Simulation summary

Task: estimate the DFT (PBE) result for L10 MnPd.
Answer: lattice constant a 2.842 Å, lattice constant c 3.657 Å, density 9.072 g/cm³, mean distance to the nearest neighbour 2.717 Å, shortest distance from Mn to its first shell of neighbours 2.717 Å and longest distance from Mn to its first shell of neighbours 2.842 Å
Measurements on it find a = 2.877, c = 3.585 Å (diffraction).

Task: estimate the TPSS result for Na4Fe3ZnAs4 (Pmm2, No. 25).
Answer: calculated band gap 0.00 eV

Q: What does DFT-LDA give for ordered Cd0.25Zn0.75S0.25Se0.75 (R3m, No. 160) (remark: without LO-TO splitting)?
A: The highest zone-center phonon is 292 cm⁻¹.

Q: What does RPBE give for Co2Ni2Cu (R-3m, No. 166)?
A: The magnetic moment is 0.90 μB per atom.

Q: What does r2SCAN meta-GGA give for Na9Ga4 (Cmcm, No. 63) (-4.5% equibiaxial strain in (001))?
A: The lattice constant a is 5.100 Å, the lattice constant b is 8.837 Å, the lattice constant c is 27.71 Å, the density is 2.584 g/cm³, the mean distance to the nearest neighbour is 2.889 Å and the shortest distance from Ga to its first shell of neighbours is 2.406 Å.

Q: What does HSE06@PBE give for ordered In0.25Ga0.5Al0.25P (Cm, No. 8) (at 1.5 gigapascals)?
A: The calculated smallest direct gap is 2.203 eV.

Task: estimate the DFT (PBEsol) result for δ′-NbN (+0.8% uniaxial strain parallel to [0001]).
Answer: density of states within about 0.2 eV of the Fermi level 0.198 states/eV per atom, mean Fermi velocity 4.606 10⁵ m/s, energy relative to the unstrained cell 1.157 meV/atom and uniaxial stress, positive in tension 4.619 GPa

Task: estimate the DFT (PBE) result for ordered Nb0.25Ta0.75Si (Pmmm, No. 47).
Answer: density of states within about 0.2 eV of the Fermi level 0.438 states/eV per atom

Task: estimate the DFT (PBE) result for MnRuGa3 (P-4c2, No. 116).
Answer: magnetic moment 0.70 μB per atom

Q: What does rev-vdW-DF2 give for ReSSe (R3m) (remark: without LO-TO splitting)?
A: The highest zone-center phonon is 359 cm⁻¹.

Task: estimate the DFT (PBE) result for ordered Ga0.5Al0.5Bi (P3m1, No. 156) (-1.5% uniaxial strain parallel to [0001]).
Answer: calculated band gap 0.00 eV

Q: What does GW (G0W0@PBE) give for α-NaOH (Cmcm) (+1.5% biaxial strain in the (001) plane)?
A: The calculated smallest direct gap is 5.838 eV.

Task: estimate the PET-OMat-S (machine-learned potential) result for TiWRh4 (F-43m, No. 216).
Answer: lowest optical phonon at the zone centre (negative if imaginary) -130.8 cm⁻¹

Q: What does rigid-ion Morse (force field) give for Sr4Ti3O10 (I4/mmm) (+1.6% uniaxial strain along [100])?
A: The volume is 12.9 Å³ per atom.

Task: estimate the PET-OMat-S (machine-learned potential) result for CeAgCuGe2 (I-4m2, No. 119) (+0.5% equibiaxial strain in (001)).
Answer: volume 19.3 Å³ per atom

Q: What does DFT (PBE) give for Gd2CuO4 (I4/mmm, No. 139) (+3% equibiaxial strain in (001))?
A: The lattice constant a is 4.030 Å, the lattice constant c is 11.81 Å, the density is 7.657 g/cm³, the mean distance to the nearest neighbour is 2.190 Å, the shortest distance from Cu to its first shell of neighbours is 2.015 Å and the longest distance from Cu to its first shell of neighbours is 2.015 Å.
Experimentally, unstrained Gd2CuO4 (tetragonal, I4/mmm) has a = 3.89, c = 11.85 Å.

Task: estimate the r2SCAN meta-GGA result for a free-standing 2D crystal of MgSnS2 (uniaxial ε = +4% along the shortest lattice translation).
Answer: electron effective mass 0.48 electron masses

Q: What does DFT (PBEsol) give for ordered Si0.5Sn0.5 (Fm-3m, No. 225)?
A: The formation energy is 0.27 eV per atom.

Task: estimate the GFN1-xTB (tight binding) result for Sn2Ge5Si5 (P3m1).
Answer: bulk modulus 70 GPa

Q: What does SevenNet-l3i5 (machine-learned potential) give for ordered GaP0.25As0.5Sb0.25 (R3m, No. 160) (remark: without LO-TO splitting)?
A: The highest zone-center phonon is 320 cm⁻¹.

Q: What does PBE+D3(BJ) give for ordered GaSe0.25S0.75 (P3m1, No. 156) (-2.4% equibiaxial strain in (0001))?
A: The energy relative to the unstrained cell is 11.32 meV/atom and the mean in-plane stress, positive in tension is -3.387 GPa.

Q: What does DFT (PBEsol) give for CdZn3Te4 (P-43m)?
A: The volume is 29.5 Å³ per atom.

Task: estimate the PBE0@PBE result for ordered Mg0.25Zn0.75O (P3m1, No. 156) (+1.2% equibiaxial strain in (11-20)).
Answer: calculated smallest direct gap 3.658 eV
Experimentally, Mg0.25Zn0.75O (alloy, wurtzite, P63mc) has a band gap of 3.8 eV (film, 300 K, optical absorption).

Task: estimate the rVV10 result for Sr2BiNbO6 (Pmm2, No. 25) (remark: doubtful).
Answer: hole mass (harmonic mean over directions) 1.214 m_e

Task: estimate the DFT-LDA result for PtTl4 (Im-3m, No. 229).
Answer: volume 26.6 Å³ per atom

Task: estimate the PET-OMat-S (machine-learned potential) result for ScHfCo2 (Fm-3m).
Answer: volume 15.5 Å³ per atom

Task: estimate the DFT (PBE) result for GaAs (+2% uniaxial strain parallel to [111]).
Answer: lowest optical phonon at the zone centre (negative if imaginary) 246.8 cm⁻¹

Q: What does rSCAN give for fluorite-type PtAl2 (remark: doubtful: it includes the strain energy of another functional's geometry)?
A: The formation energy is -0.97 eV per atom.
When it is measured, the formation enthalpy is -252 kJ/mol (quoted from the de Boer and Pretorius compilations).

Q: What does DFT (PBEsol) give for Na2Cu2WO6 (C2/m, No. 12)?
A: The volume is 12.3 Å³ per atom.

Task: estimate the DFT (PBE) result for W (Im-3m).
Answer: density of states within about 0.2 eV of the Fermi level 0.447 states/eV per atom, mean Fermi velocity 7.859 10⁵ m/s, shear modulus (Hill average) 148.9 GPa, Young's modulus (Hill average) 384.1 GPa, elastic constant C11 513.8 GPa and elastic constant C12 198.5 GPa
Experimentally, it has a shear modulus of 160.6 GPa (293 K), a Young's modulus of 411 GPa (bcc), a C11 of 521 GPa (single crystal) and a C12 of 204 GPa (single crystal, 300 K).

Q: What does PET-OMat-S (machine-learned potential) give for TiWGe (P-62m, No. 189)?
A: The volume is 15.9 Å³ per atom.

Task: estimate the CHGNet 0.3.0 (machine-learned potential) result for TaGe (F-43m) (remark: without LO-TO splitting).
Answer: highest zone-center phonon 222 cm⁻¹